First-principles data

| Compound | Space group | Functional | Result | lab value |
|---|---|---|---|---|
| La2Cu3ZnGe4 | P-4m2, tetragonal | r2SCAN | lanthanum 5d density of states at the Fermi energy per eV per lanthanum atom 0.37; lanthanum 4f density of states at the Fermi energy per eV per lanthanum atom 0.088; copper 3d density of states at the Fermi energy per eV per copper atom 0.11; zinc 3d density of states at the Fermi energy per eV per zinc atom 0.013; germanium 4s density of states at the Fermi energy per eV per germanium atom 0.027; germanium 4p density of states at the Fermi energy per eV per germanium atom 0.30 | - |
| C7H6Cl2N2S | P-1, triclinic | r2SCAN+rVV10 | volume per atom 11.9 Å3/atom | volume = 12.70 Å³/atom (291 K, diffraction) |
| Sr2AgZn2 | C2/m | r2SCAN | bare intraband plasma frequency ħω_p 3.39 eV; lowest principal unscreened plasma frequency 2.54 eV; lowest plasmon excitation energy 4.53 eV; optical transparency window width ΔE above the plasmon 0.00 eV; negative of the ratio of the real to the imaginary part of the permittivity at 633 nm 1.2; solar absorptance at zero transmittance 28 % | - |
| EuP6N12H4 | Fmm2, orthorhombic | r2SCAN | total magnetic moment per atom 0.30 Bohr magnetons per atom | - |
| NpOF | Pmmn, orthorhombic | r2SCAN | modulus of the Np atomic spin moment with SO coupling 3.23 Bohr magnetons | - |
| RbCaLaBr6 | P-31c | r2SCAN+rVV10 | avg. Bader charge (Rb) 0.87 e; avg. Bader charge (Ca) 1.56 e; avg. Bader charge (La) 2.03 e; avg. Bader charge (Br) -0.74 e | - |
| Mg2InCr3S8 | R-3m | r2SCAN | total magnetic moment per atom 0.00 Bohr magnetons per atom | - |
| Ni15Cu4Zn | P4/mmm, tetragonal | r2SCAN | zinc electric field gradient (V_zz) -0.12 ×10²¹ V/m²; EFG asymmetry (Zn) 0.00; absolute value of eQV_zz/h at the zinc nucleus 0.365 MHz; highest zero-field quadrupole resonance frequency of the Zn nuclei 0.110 MHz | - |
| LaCeH2Te2 | P-6m2 | r2SCAN | heat of formation -1.42 eV atom⁻¹ | - |
| VFeSi | Amm2, orthorhombic | r2SCAN | shear modulus of elasticity 100 GPa; E 253 GPa; Poisson's ratio 0.27; calculated density 6.10 g/cc; inverse volume compressibility 181 GPa; elastic anisotropy index Aᵁ 1.1 | - |
| PuSe2IBr | P-1, triclinic | r2SCAN+rVV10 | electron effective mass at 3° from the b axis 18 m₀ | - |
| Zr6RuCu5 | Cmmm, orthorhombic | r2SCAN | total magnetic moment per atom 0.19 Bohr magnetons per atom | - |